trigonal Mo3N3H (P321) | DFT (r2SCAN) | magnetic moment: 0.00 μ_B/atom
tetragonal Ag15Ge2P15N32 (I-4), (100)-oriented surface | DFT (r2SCAN) | surface energy per unit area: 1.89 J/m2
rhombohedral Co2Ni2Ge (R-3m) | DFT (r2SCAN) | shear modulus μ: 56 GPa | Young's modulus: 152 GPa
monoclinic HfSiPO2N3 (P2_1/c), ion: Cu, by: interstitial, directions: 1 | a search for hops corrected in HSE06 (with a learned potential, which alone relaxed some or all structures) | copper interstitial migration energy along the most favorable pathway (HSE06): 3.62 eV
tetragonal In3Ti8O4Te8 (P4/mmm) | DFT (r2SCAN) | cell volume per atom: 24.1 Å^3/atom
Nb2O5 (Pnma), interstitial He | DFT (r2SCAN) | binding energy E_b of one inserted He atom: -0.43 eV | ΔV on adding one He atom: 2.8 Å^3 | change in the cell's net magnetic moment due to a single helium interstitial: 0.00 μB
orthorhombic Cs2Zn3Te2S2 (Ima2) | DFT (r2SCAN) | K_0: 24 GPa
Y4N2Po3 (C2/m) | DFT (r2SCAN) | magnetic moment: 0.00 μ_B/atom
rhombohedral ScHfRe3Al (R3m), (01-12)-oriented surface | DFT (r2SCAN) | surface energy per unit area: 2.61 J/m2
rhombohedral HgCdTe2 (R3m) | r2SCAN+rVV10 | cell volume per atom: 34.7 Å^3/atom
TlGa11Sb12 (P3m1), (11-20) surface | r2SCAN+rVV10 | surface energy per unit area: 0.65 J/m2
monoclinic Ag8Cd3MnSn4Te12SeS3 (Pm) | r2SCAN+rVV10 | cell volume per atom: 30.7 Å^3/atom
CaMg2N2 (P-3m1) | r2SCAN+rVV10 | shear modulus μ: 84 GPa | Young's modulus: 202 GPa
hexagonal CaIn2As2 (P6_3/mmc) | DFT (r2SCAN) | cell volume per atom: 26.8 Å^3/atom
normal spinel MgAl2O4 | r2SCAN+rVV10 | shear modulus μ: 107 GPa | Young's modulus: 272 GPa [experiment: shear modulus = 107.8 GPa (293 K, resonant sphere technique), Young's modulus = 238 GPa (spinel, ceramic, 5% porosity)]
cubic YSc3Rh4Te4 (P-43m) | r2SCAN+rVV10 | E_f: -1.20 eV per atom
trigonal PtGe2Te2I4 (P-3m1) | rev-vdW-DF2 | cell volume per atom: 32.2 Å^3/atom
CaMgPd (Pnma), (101) surface | DFT (r2SCAN) | surface energy per unit area: 0.81 J/m2
triclinic La8RuTa7O31N (P1) | DFT (r2SCAN) | ρ: 7.56 g/cc | decomposition energy (negative if stable): 52 meV/atom | E_coh: 7.16 eV per atom
SnWO4 (Pbcn) | r2SCAN+rVV10 | ρ: 6.87 g/cc | decomposition energy (negative if stable): 101 meV/atom | E_coh: 5.85 eV per atom
monoclinic Li3Mg2Be2Al3S10 (P2_1) | DFT (r2SCAN) | E_f: -1.44 eV per atom
monoclinic Pd3GeSi2 (P2_1/c) | DFT (r2SCAN) | magnetic moment: 0.00 μ_B/atom
monoclinic Mg14Cd7Zn14GeSe34 (Cm), (201)-oriented surface | DFT (r2SCAN) (remark: may be polar) | surface energy per unit area: 0.52 J/m2
monoclinic K2(NO2)(NO3) (P2_1/m) | hybrid DFT (HSE06) | calculated direct band gap: 4.54 eV